According to DFT-r2SCAN, an isolated sheet of Cl2 Y1 Zr1 (+2.4% biaxial strain in its plane) has a minimum optical phonon frequency ω_min at the Γ point (imaginary modes negative) of 77.41 cm-1.
At the DFT-PBEsol level, Cs2TiF6 in P-3m1 (-1.2% uniaxial strain along [1-100]) shows a strain energy per atom of 0.389 meV/atom and a σ (uniaxial, tension positive) of -0.399 GPa.
According to DFT-PBE, O10 Sb1 Ta1 V2 in P4, no. 75 (remark: doubtful: it includes the strain energy of another functional's geometry) has a formation energy from the elements of -2.13 eV per atom.
According to MACE-MPA-0+D3(BJ) (machine-learned potential), Mo3 S8 W1 in Imm2, no. 44 (+1.5% uniaxial strain along [001]) has an average volume per atom of 18.0 Å³ per atom.
At the DFT-PBE level, SrFe3Sn6 in Cmcm shows an average volume per atom of 22.1 Å³ per atom.
According to DFT-r2SCAN, delta-MgB2H8 (-0.5% biaxial strain in the (100) plane) has a c-axis length of 5.554 Å, a volumetric mass density of 0.969 g cm⁻³, a mean nearest-neighbor separation of 1.288 Å, a minimum first-shell distance around B of 1.205 Å, a maximum first-shell bond length around boron of 1.220 Å and an out-of-plane strain normal to (100) of 0.572 %. When unstrained MgB2H8 (P42nm) is measured, a = 5.44, c = 6.15 Å (synchrotron powder X-ray diffraction). When unstrained MgB2H8 (δ, P42nm) is measured, the density is 0.987 g/cm³.
According to DFT (LDA), Br1 Cr1 S1 in Pmmn, no. 59 (+0.8% uniaxial strain along [001]) has an average volume per atom of 21.0 Å³ per atom.
At the PET-MAD-S 1.6+D3(BJ) (machine-learned potential) level, Al1 As1 Ga1 Sb1 in R3m, no. 160 shows an average volume per atom of 25.4 Å³ per atom.
At the PBE+U level, K3FeTi7O17 in Cm shows an average volume per atom of 13.2 Å³ per atom.
At the DFT-HSE06 level, A-type Y2O3 in P-3m1 shows a calculated direct band gap of 6.196 eV. Experiment gives Y2O3 (Ia-3) a band gap of 5.8 eV.
According to PET-MAD-S 1.6 (machine-learned potential), Al2 Ge2 La1 in P-3m1, no. 164 (+0.75% biaxial strain in the (0001) plane) (remark: without LO-TO splitting) has a highest Γ-point phonon frequency of 286 cm-1.
At the DFT-PBEsol level, B2 CoAl in Pm-3m (+4.5% uniaxial strain along [111], other dimensions held) (remark: without LO-TO splitting) shows a highest Γ-point phonon frequency of 334 cm-1.